formula	symmetry	case	theory	remark	result	measured
cubic indium arsenide	F$\bar{4}$3m	uniaxial strain ε = +1% along [111]	PET-MAD-S 1.6+D3(BJ) (machine-learned potential)	without LO-TO splitting	highest zone-center phonon 210 cm-1	unstrained InAs (F-43m): highest zone-centre phonon = 217 cm⁻¹ (at room temperature, by Raman scattering)
Sc4In3N7	C2/m	-	SevenNet-l3i5 (machine-learned potential)	-	formation energy -0.98 eV/atom	-
orthorhombic Ba$_{2}$YInSe$_{5}$	Cmc2$_{1}$	under biaxial strain of +1.5% in the (001) plane	PBE0@PBE	-	calculated band gap 2.62 eV	unstrained Ba2YInSe5 (Cmc21): band gap = 2.31 eV (powder, diffuse reflectance)
monoclinic ordered MoS$_{1.25}$Se$_{0.75}$	Cm	-	GFN1-xTB (tight binding)	doubtful: it relaxed to a cell whose proportions differ from the given one's by over 8%	electron effective mass 0.89 m_e	-